Calculated properties

Y3LaBa3O9 (R3, No. 146) | AM05 (remark: doubtful: it includes the strain energy of another functional's geometry) | alloy formation enthalpy from the R3 parent compounds Ba3Y4O9 and Ba3La4O9: 3.530 meV per atom
rutile TiO2(001) surface (P42/mnm, No. 136), 7.4 Å thick layer | r²SCAN+rVV10 | ionisation energy: 5.98 eV [experiment: ionisation energy 7.36 eV (single crystal, (001) face, photoelectron spectroscopy)]
Ag2Pd9Mo (P4/mmm, No. 123), In replacing Ag (InAg), 1/4 substitution | r²SCAN+SOC | ΔE_sub: -1.83 eV
AgCo(11-20) surface (P3m1, No. 156), 4.0 Å thick layer | PBEsol | surface energy: 1.62 J/m2